First-principles data

| formula | symmetry | system | functional | remark | result | expt. |
|---|---|---|---|---|---|---|
| Te2Se4 | P-1 | - | r²SCAN+rVV10 | - | theoretical band gap Eg 0.8 eV | - |
| LuZnHfN3 | P63mc | - | r²SCAN+rVV10 | - | total magnetic moment per atom 0.0 μ_B/atom | - |
| Bi2MoO6 | Pca21 | - | HSE06 | - | theoretical Eg (direct) 3.25 eV | - |
| LaRu2Ga2B | P4/mmm | spin-orbit: if heavy | r2SCAN | - | phonon-limited resistivity at 300 K along the most conductive direction (r2SCAN, with any spin-orbit correction) 26.58 uOhm cm; ρ_max/ρ_min over directions (r2SCAN, SOC-corrected where applicable) 1.00; Ziman resistivity ρe-ph at T = 77 K (r²SCAN plus SOC correction, if any) 3.95 uOhm cm; d ln ρe-ph/dT at T = 300 K (r2SCAN, SOC-corrected where applicable) 0.368 % per K; τ_Drude (300 K, r2SCAN, SOC-corrected where applicable) 25.1 fs; Drude plasma frequency from r2SCAN, SOC-corrected where applicable 2.71 eV | - |
| pyrochlore Nd2Sn2O7 | - | - | r2SCAN | - | pressure derivative of the average refractive index (dn/dP) -1.77 10⁻³ per GPa; maximum stress-optic constant C 4.23 per TPa; maximum acousto-optical figure of merit n⁶p²/(ρv³) for longitudinal sound waves 1.42 10⁻¹⁵ s³/kg; maximum n⁷p²/(ρv) for Brillouin scattering 20.1 10⁻⁹ m² s/kg | - |
| ZnGaAl | P3m1 | - | r2SCAN | - | density 5.65 g/cm3; energy above the convex hull of competing phases 77 meV per atom; cohesive energy Ec 2.56 eV per atom; density of states at the Fermi energy 0.37 per eV per atom | - |
| CuAu-ordered CuInTe2 | P-4m2 | - | r2SCAN | - | modulus of elasticity in shear 22 GPa; Young modulus 57 GPa | CuInTe2 (chalcopyrite, I-42d): Young's modulus = 64 GPa (ultrasound) |
| ordered Ga0.25Al0.75N | Pmn21 | - | HSE06 | - | theoretical Eg (direct) 4.96 eV | Ga0.25Al0.75N (alloy, wurtzite, P63mc): band gap = 5.25 eV (film, 300 K, deep-UV photoluminescence) |
| FeCo3 | P63/mmc | - | r2SCAN | - | average volume per atom 11 Å^3/atom | - |
| RaGe2Te3Se2 | Fd-3m | - | G0W0@r²SCAN (with r²SCAN's spin-orbit coupling added) | - | theoretical G0W0+SOC direct band gap 1.63 eV; theoretical ΔEg (direct minus fundamental, SOC-corrected G0W0) 0.03 eV | - |
| TcCo | Pmma | - | r2SCAN | - | density 10.59 g/cm3; cohesive energy Ec 5.45 eV per atom; density of states at the Fermi energy 0.685 per eV per atom | - |
| Y6Sc7Te8Se6 | R-3 | - | r2SCAN | - | bulk modulus B0 66 GPa | - |
| K3Ba4Mn12Ga4As16 | P-3m1 | (10-12) slab | r2SCAN | - | surface energy σ 0.9 J m-2 | - |
| CaCdFeTaO6 | R3 | - | r²SCAN+U | - | enthalpy of formation -2.5 eV per atom | - |
| thiospinel CoRh2S4 | Fd-3m | (210) surface | r²SCAN+rVV10 | may be polar | surface energy σ 1.4 J m-2 | - |
| Ge3Te2S6 | Cccm | - | r²SCAN+rVV10 | - | average volume per atom 28 Å^3/atom | - |
| BeTa2SiO8 | I-4m2 | - | HSE06 | - | theoretical Eg (direct) 4.87 eV | - |
| half-Heusler LuNiBi | - | - | r2SCAN | - | bulk modulus B0 93 GPa | - |
| Na2Al4O7 | P-1 | - | r²SCAN, of the electrons alone, at long wavelengths | - | linear birefringence 0.012; refractive index 1.667 | - |
| TlScSe2 | R-3m | temperature: 900, carriers: electrons, doping: 19 | r²SCAN's bands with HSE06's correction to the gap (with spin-orbit coupling) | - | theoretical SOC-corrected band gap 0.95 eV | - |
| GeSi8 | P21/m | - | HSE06 | - | enthalpy of formation 0.0 eV per atom | - |
| Li2BeZnAs2 | I-42d | - | r2SCAN | - | density 4.20 g/cm3; cohesive energy Ec 2.92 eV per atom | - |
| Bi2AsS2 | C2/m | - | r²SCAN+rVV10 | - | bulk modulus B0 38 GPa | - |
| Tb4Mn3GeO14 | R-3m | (21-31) slab | r²SCAN+rVV10 | may be polar | surface energy σ 1.7 J m-2 | - |